{"compound": "N4 Sc2 W1", "space_group": "Fddd, No. 70", "method": "r2SCAN+D3(BJ)", "energy of formation [eV per atom]": -1.38}
{"compound": "GaB4P4Sb", "space_group": "I-4", "method": "r2SCAN+rVV10+SOC", "energy of formation [eV per atom]": -0.24}
{"compound": "Nb1 Te8 V1 W2", "space_group": "Imm2, No. 44", "method": "DFT-LDA", "remark": "doubtful: it includes the strain energy of another functional's geometry", "energy of formation [eV per atom]": -0.15}
{"compound": "Cd1 La3 Sn2 Zn1", "space_group": "Imm2, No. 44", "method": "MACE-MPA-0 (machine-learned potential)", "energy of formation [eV per atom]": -0.61}
{"compound": "SrMg2BiSb", "space_group": "Cmcm", "method": "optB88-vdW", "energy of formation [eV per atom]": -0.69}
{"compound": "Ga1 Ir1 Zn1", "space_group": "P-62m, No. 189", "method": "HSE", "remark": "doubtful: it includes the strain energy of another functional's geometry", "energy of formation [eV per atom]": -0.40}
{"compound": "CsVN2", "space_group": "Fd-3m", "method": "HSE", "energy of formation [eV per atom]": -0.80}
{"compound": "TaW2N3", "space_group": "P63mc", "method": "MS1", "remark": "doubtful: it includes the strain energy of another functional's geometry", "energy of formation [eV per atom]": -0.10}
{"compound": "B1 Pd2", "space_group": "Pnnm, No. 58", "method": "HSE", "energy of formation [eV per atom]": -0.39}
{"compound": "trigonal BaSi2", "space_group": "P-3m1", "method": "TPSS", "energy of formation [eV per atom]": -0.41, "lab value": "BaSi2 (Pnma): formation enthalpy -140 kJ/mol (powder, Knudsen effusion vapour pressures)"}
{"compound": "ordered Sr0.5Ca0.5Ga", "space_group": "Amm2, No. 38", "method": "MS2", "remark": "doubtful: it includes the strain energy of another functional's geometry", "energy of formation [eV per atom]": -0.40}
{"compound": "Mn3Fe2", "space_group": "P4/mmm", "method": "GGA-PBEsol", "energy of formation [eV per atom]": 0.08}
{"compound": "Al2 As4 Ca2 Sr1", "space_group": "C2/m, No. 12", "method": "r²SCAN", "energy of formation [eV per atom]": -1.09}
{"compound": "C1 Si1 Y3", "space_group": "Pm-3m, No. 221", "method": "MACE-MPA-0 (machine-learned potential)", "energy of formation [eV per atom]": -0.50}
{"compound": "Lu2 Se1 Si1", "space_group": "R-3m, No. 166", "method": "optB88-vdW", "energy of formation [eV per atom]": -1.25}
{"compound": "H6 Li1 Na1 O6 Pt1", "space_group": "P3, No. 143", "method": "r²SCAN", "remark": "doubtful: it includes the strain energy of another functional's geometry", "energy of formation [eV per atom]": -1.22}